* BiSbTe<sub>3</sub>, arsenic at the tellurium position (next to 2 Bi and 4 Sb) in a sheet, dopant: As, 8.33%: hybrid DFT (HSE06) work function 5.34 eV
* Sn<sub>3</sub>SSe<sub>5</sub>, antimony at the selenium position (site 3 of 5) in a sheet, 1 of 15 replaced: DFT (r2SCAN) (remark: doubtful) work function 5.53 eV
* AlAu<sub>2</sub>, (001)-oriented slab, approximately 9 Å thick, with Hg on the outermost Au sites: r2SCAN+SOC work function 4.68 eV
* NiCoSi<sub>4</sub> in #12, (100) surface, 12.3 Å thick film: DFT (PBEsol) work function 4.93 eV
* WNbO<sub>4</sub> in #65, (010) surface, 10.5 Å thick film: DFT (PBEsol) work function 4.64 eV
* CeCu2Ge2(100) surface in I4/mmm, tetragonal, film thickness 4.2 Å: DFT (PBE) work function 3.99 eV
* Ti<sub>4</sub>CN in #119, (100) surface, 8.3 Å thick film: DFT (PBEsol) work function 3.55 eV
* delafossite PdCoO2 in R-3m, (11-20) surface, 5.7 Å film: DFT (PBE) work function 4.83 eV; vs lab value: PdCoO2 (R-3m): work function 7.8 eV (single crystal, (0001) face, scanning tunnelling microscopy)
* Mn3Pd2Au in Cmmm, (010) surface, 18.1 Å film: DFT (PBE) work function 4.10 eV
* bcc K, (110) surface, 7.4 Å thick film: DFT (PBE) (remark: doubtful: the k-mesh, or the interpolation on it, may be too coarse) work function 2.42 eV; vs lab value: work function 2.39 eV (single crystal, (110) face)
* BiSb<sub>3</sub>Te<sub>6</sub>, arsenic at the tellurium position (site 1 of 6) in a sheet, 1 of 12 replaced: DFT (PBE) work function 5.00 eV
* TaNi3 in Pmmn, (001) surface, 9.1 Å film: DFT (PBEsol) work function 4.61 eV
* α-Zr in P63/mmc, (0001) surface, 15.4 Å film: RPBE work function 4.07 eV; vs lab value: Zr (P63/mmc): work function 4.2 eV
* tetrataenite (FeNi), (110) surface, 8.9 Å thick film: DFT (PBE) work function 4.56 eV
* ScGe<sub>2</sub>SbSe<sub>5</sub> in #156, ultrathin sheet, 2L: rev-vdW-DF2 (remark: doubtful) work function 6.40 eV
* Co<sub>4</sub>Ru<sub>3</sub> in #12, (100) surface, 8.2 Å thick film: DFT (PBE) work function 4.72 eV
* rhombohedral graphite (C) in #166, ultrathin sheet, 4L: r2SCAN+rVV10 work function 4.33 eV; vs lab value: C (graphene monolayer, P63/mmc): work function 4.63 eV (monolayer, ultraviolet photoelectron spectroscopy)
* Ru<sub>4</sub>Nb<sub>3</sub>Ta, (010)-oriented slab, around 12 Å in thickness, indices relative to the ordered structure's axes: DFT (r2SCAN) work function 4.43 eV
* D022 Ga<sub>3</sub>Nb, (100) surface, 3.8 Å thick film: DFT (PBE) work function 3.72 eV
* MoW<sub>2</sub> in #164, (10-10) surface, 11.6 Å thick film: DFT (PBEsol) work function 4.39 eV
* galena (PbS) in #225, (110) surface, 10.6 Å thick film: WC work function 4.22 eV; vs lab value: PbS (Fm-3m): work function 4.8 eV
* GaV<sub>4</sub>S<sub>8</sub> in #216, (001) surface, 9.6 Å thick film: DFT (PBEsol) work function 5.24 eV
* Pb<sub>2</sub>SeTe in #166, (11-20) surface, 6.7 Å thick film: DFT (PBEsol) work function 4.46 eV
* ω-Ti, (11-20) surface, 11.3 Å thick film: DFT (PBEsol) work function 4.50 eV; vs lab value: Ti (P63/mmc): work function 4.33 eV (approximate)
* fcc Ag, (111) surface, 11.7 Å thick film: DFT (PBEsol) work function 4.65 eV; vs lab value: work function 4.46 eV ((111) face)
* PbGe in P3m1, (11-20) surface, 5.8 Å film: DFT (PBEsol) work function 3.97 eV
* Sr2Ca2Bi2O in Imm2, (100) surface, 7.2 Å film: DFT (PBEsol) work function 3.33 eV
* RhLaGe<sub>3</sub> in #107, (100) surface, 8.8 Å thick film: DFT (r2SCAN) work function 4.11 eV
* Al<sub>2</sub>CoRu in #123, (110) surface, 8.2 Å thick film: DFT (r2SCAN) work function 4.79 eV
* NiAs-type CrSb in #194, (10-10) surface, 10.1 Å thick film: DFT-LDA work function 4.96 eV
* BiInAg in #44, (010) surface, 8.4 Å thick film: DFT (PBEsol) work function 4.04 eV
* FeMo<sub>2</sub> in #69, (001) surface, 6.4 Å thick film: DFT (PBE) work function 4.97 eV